compound; symmetry; functional; remark; formation energy [eV atom⁻¹]; observed
BaCa4Cd; P4/mmm; PET-OMAD-S (machine-learned potential); -; -0.11; -
strontium tungsten oxide; P2/c; DFT (r2SCAN); doubtful: it includes the strain energy of another functional's geometry; -2.81; SrWO4 (I41/a): formation enthalpy = -1639 kJ/mol (298 K, Barin's thermochemical tables)